First-principles data

crystal & space group & case & method & volume per atom [A^3/atom] & experiment \\
\hline
anticotunnite Li2O & - & -1% uniaxial strain along [010] & PET-OMat-S (machine-learned potential) & 8 & unstrained Li2O (Fm-3m): volume 8.23 Å³/atom (diffraction) \\
trigonal Na2PdC2 & P-3m1 & - & DFT (PBEsol) & 18 & - \\
rhombohedral Zr2NbMo3 & R-3m & - & DFT (r2SCAN) & 19 & - \\
tetragonal Cd4SeTe3 & P-4m2 & - & PET-MAD-S 1.6 (machine-learned potential) & 34 & - \\